Calculated properties

CLaN<sub>2</sub>O<sub>2</sub>Sc (space group P3m1, No. 156); HSE; theoretical bandgap 4.79 eV
1T-Se<sub>2</sub>Ti; rMS-RPBEl; theoretical bandgap 0.00 eV [experiment: band gap = 0.08 eV (1T, normal (undistorted) phase, single crystal, ARPES)]
AgCu<sub>2</sub>PS<sub>4</sub> (space group Pmn2<sub>1</sub>, No. 31); r2SCAN0; theoretical bandgap 3.47 eV
HfMoPdTi (space group F-43m, No. 216), same cell size and shape as HfTiMoCu; MS1; theoretical bandgap 0.00 eV
Br<sub>2</sub>Hg (space group Cmc2<sub>1</sub>, No. 36); HSE06+D3(BJ); theoretical bandgap 3.42 eV [experiment: band gap = 3.3 eV]
As<sub>2</sub>CdO<sub>6</sub>Pb (space group R3, No. 146); HSE; theoretical bandgap 2.16 eV
AsIn<sub>3</sub>P<sub>2</sub> (space group C222, No. 21); HSE; theoretical bandgap 1.01 eV
AlGeS<sub>2</sub> (space group R-3m, No. 166); HSE; theoretical bandgap 0.00 eV
Br<sub>2</sub>CaCl<sub>4</sub>SbTl (space group C2, No. 5), uniaxial strain ε = +1.5% along [001]; HSE; theoretical bandgap 3.67 eV
GeBi2Te4 (space group R-3m), -3.6% uniaxial strain along [1-100], other dimensions held; TASK; theoretical bandgap 0.86 eV [experiment: unstrained GeBi2Te4 (R-3m): band gap = 0.18 eV]
CoSiV (space group P6<sub>3</sub>mc, No. 186); LDA; theoretical bandgap 0.00 eV
rutile GeO2 (space group P42/mnm), -0.8% uniaxial strain along [001]; evGW@r2SCAN; theoretical bandgap 4.96 eV [experiment: unstrained GeO2 (rutile, P42/mnm): band gap = 4.68 eV (10 K, optical absorption)]
CsGaBr3 (space group P-1); DD-RSH-CAM; theoretical bandgap 5.73 eV
CLu<sub>2</sub>N<sub>2</sub>O<sub>2</sub> (space group P6<sub>3</sub>/mmc, No. 194); HSE; theoretical bandgap 5.16 eV
F<sub>6</sub>InTa (space group R-3m, No. 166); GW (G0W0@HSE06); theoretical bandgap 7.72 eV
Pb<sub>2</sub>S<sub>3</sub>SeZn<sub>2</sub> (space group P3m1, No. 156); LDA; theoretical bandgap 0.53 eV
AsCu<sub>3</sub>S<sub>4</sub> (space group Pmn2<sub>1</sub>, No. 31); LDA; theoretical bandgap 0.00 eV [experiment: band gap = 1.24 eV]
BiCl<sub>2</sub>Sr<sub>2</sub> (space group I4/mmm, No. 139); r²SCAN; theoretical bandgap 0.00 eV
Z phase (CrNNb); HSE; theoretical bandgap 0.00 eV
CsF<sub>4</sub>TlZn (space group I4mm, No. 107); HSE; theoretical bandgap 5.45 eV
ScTiY (space group I4mm, No. 107), same cell size and shape as YScZr; rVV10; theoretical bandgap 0.00 eV
Cu3Au-type Ni<sub>3</sub>Pt, +1% (110) biaxial strain; PBEsol+DMFT; theoretical bandgap 0.00 eV
BrGeI (space group Pmn2<sub>1</sub>, No. 31); LDA; theoretical bandgap 1.33 eV
CdGaSbSe (space group R3m), on the lattice of CdGaAsSe; HSE; theoretical bandgap 1.21 eV
TaTe<sub>4</sub> (space group P4/mcc, No. 124), uniaxial strain ε = +1.6% along [001]; HISS+SOC; theoretical bandgap 0.00 eV [experiment: unstrained TaTe4 (P4/mcc): band gap = 0 eV (metallic, no gap)]
ordered Ga2Se0.5S0.5Te2 (space group No. 1); DD-RSH-CAM; theoretical bandgap 2.31 eV
AsBa<sub>4</sub>I<sub>5</sub> (space group C2/m, No. 12), same cell size and shape as Pb<sub>4</sub>AsI<sub>5</sub>; r²SCAN; theoretical bandgap 1.42 eV
BiNaSe<sub>2</sub> (space group R3m, No. 160); M06-SX; theoretical bandgap 1.67 eV
Ag<sub>2</sub>Br<sub>3</sub>Cl<sub>2</sub>Cs<sub>3</sub> (space group I4/mmm, No. 139), uniaxial strain ε = -1% along [110]; DD-r2SCANH+SOC; theoretical bandgap 5.41 eV
GaScTe<sub>3</sub> (space group Cmc2<sub>1</sub>, No. 36); HSE06+D3(BJ); theoretical bandgap 0.82 eV
CClO<sub>2</sub>Si (space group C2/m, No. 12); HSE; theoretical bandgap 2.43 eV
ordered Hg<sub>0.5</sub>Zn<sub>0.5</sub>S (space group Pna2<sub>1</sub>, No. 33), +2% (001) biaxial strain; HSE; theoretical bandgap 1.68 eV